First-principles data

Compound  Symmetry  System  Theory  Theoretical band gap E_g [eV]  measured
RhSeI  P3m1  -  HSE06  0.83  -
Li4BiS2Br3  P3m1  -  r²SCAN+D4  1.87  -
LiBeBO3  P-1  -  an optimally tuned hybrid  10.26  -
Zr2Br3Cl  Cm  -  HSE06  0.93  -
LuTi2B2O  Cmmm  -  PBE  0.00  -
SrAs  P-62m  -  HSE06  0.66  -
Al2(CN2)3  R-3c  -  r2SCAN  3.41  -
Cs2NaIrF6  P-3m1  -  DD-r²SCANH with spin-orbit coupling  7.80  -
CaAl2O4  Fd-3m  -  r²SCANh  5.86  -
CsKI2Cl2  I4mm  -  HSE06  2.87  -
CuNbS2  R3m  -  PBEsol  0.00  -
AgGaTe2  P-4m2  -  HSE06 with spin-orbit coupling  0.31  AgGaTe2 (chalcopyrite, I-42d): band gap 1.32 eV (300 K)
LiSrP  P63/mmc  -  r²SCANh  2.22  -
Li2PdO3  C2/m  -  DD-r²SCANH with spin-orbit coupling  3.39  band gap 2.29 eV (UV-vis diffuse reflectance)
Na3Li(O2)2  P-6m2  -  HSE06  3.79  -
BaLa2O4  Cmcm  -  HSE06  4.00  -
zavaritskite (BiOF)  -  -  r2SCAN  3.77  band gap 3.93 eV (powder, diffuse reflectance)
La5Bi3I  P63/mcm  -  PBE  0.00  -
Bi3SeS2I3  P31m  -  r²SCAN+D4  2.02  -
Rb2PdBr4  P4/mmm  -  PBE  1.33  -
K4PdP2I2  Cmcm  -  HSE06  2.10  -
La3BN4  R-3c  -  r²SCANh  2.10  -
YBiCl6  P-6  -  r²SCAN+rVV10  3.67  -
Cs2AgNbSe4  Fddd  -  HSE06  2.67  -
TlAlSi2S6  P1  -  HSE06  4.16  -
RbGeCl3  R3c  -  rev-vdW-DF2  2.00  RbGeCl3 (P21/m): optical gap 3.9 eV (powder, UV-visible absorption edge)
SiONH  Pna21  -  HSE06  6.44  -
rock-salt ScN  -  start: r²SCAN  GW (G0W0@r²SCAN)  1.09  band gap 0.9 eV
Na3LuSb2  Pn-3m  -  HSE06  1.47  -
NbTeICl2  P-1  -  r²SCAN+D4  0.91  -
MnCr2S4  C2/m  -  HSE06  1.84  -
Sr2ScTaO6  P21/c  -  DD-r²SCANH with spin-orbit coupling  6.02  -